We ran DFT (r2SCAN) on Ni₆BP₂ (space group No. 174) and found that its volume is 10.1 Å³/atom. When Ta6RhSe2 (space group I4/mmm) is calculated with rev-vdW-DF2, the volume is 18.2 Å³/atom. We ran DFT (r2SCAN) on hexagonal perovskite Ba₅Ta₄O₁₅ and found that its ΔH_f is -3.32 eV per atom. We ran DFT (r2SCAN) on Hf₇Sn₂N₆ (space group No. 187) and found that its magnetic moment per atom is 0.00 μB per atom. When the (-111) surface of Mg11Zn4TiS16 (space group P1) is calculated with DFT (r2SCAN), the surface energy σ is 0.62 J/m2. We ran G0W0 from r2SCAN on W₂Sb₂O₁₁ (space group No. 155) and found that its calculated G0W0 band gap is 5.38 eV. When Ba₂Zn(BO₃)₂ (space group No. 12) is calculated with DFT (r2SCAN), the volume is 12.6 Å³/atom. In experiments on Ba2Zn(BO3)2 (Pca21), the volume is 15.12 Å³/atom (diffraction). When Li₂Mg₅Ga₄Te₁₂ (space group No. 82) is calculated with DD-RSH-CAM with spin-orbit coupling, the calculated E_gap is 2.57 eV. When the (001) facet of LaNi₃Ge₃ (space group No. 12) (spin-paired calculation) is calculated with DFT (r2SCAN), the E_vac − E_F is 4.84 eV. We ran DFT (PBEsol) on Cs2RuRh3Sb4 (space group C222) and found that its volume is 27.1 Å³/atom. We ran DFT (r2SCAN) on the (111) facet of inverse perovskite Ba₃PbN and found that its surface energy σ is 0.25 J/m2. When Cu₂CdGeTeSe₃ (space group No. 8) is calculated with hybrid DFT (HSE06), the calculated direct band gap is 0.79 eV and the calculated E_g (with SOC) is 0.67 eV. When AlGe₂As (space group No. 31) is calculated with r2SCAN+rVV10, the ΔH_f is -0.23 eV per atom. We ran hybrid DFT (HSE06) on ordered Mg₀.₈Zn₀.₂O (space group No. 87) and found that its calculated direct band gap is 5.80 eV. When GaAsO₄ (gallium(III) arsenate) (space group No. 74) is calculated with hybrid DFT (HSE06), the calculated E_gap is 3.66 eV. When Na3Zn4InF12 (space group Pmc21) is calculated with r2SCAN+rVV10, the K_0 is 76 GPa. When Bi3In2O2F11 (space group Pnma) is calculated with r2SCAN+rVV10, the ΔH_f is -2.51 eV per atom. We ran DFT (r2SCAN) on the (0001) facet of Ga₂Al₇ (space group No. 166) and found that its ΔE_Cl* (r2SCAN) is -0.61 eV. When the (101̄7) facet of ZnAl₄ (space group No. 166) is calculated with DFT (r2SCAN), the surface energy σ is 0.91 J/m2. When the (213̄1) facet of SrCdSn (space group No. 189) is calculated with DFT (r2SCAN), the surface energy σ is 0.71 J/m2. We ran DFT (r2SCAN) on Pd₅Hg (space group No. 8) and found that its ΔH_f is -0.08 eV per atom. When LiBaBeO(BO₃) (space group No. 159) is calculated with DFT (r2SCAN), the magnetic moment per atom is 0.00 μB per atom. We ran r2SCAN+U on LiFeSb₂O₇ (space group No. 52) and found that its shear elastic modulus is 87 GPa and its Young's modulus E is 222 GPa. We ran vdW-DF-cx on Nb₃Se₇ (space group No. 176) and found that its ΔH_f is -0.71 eV per atom.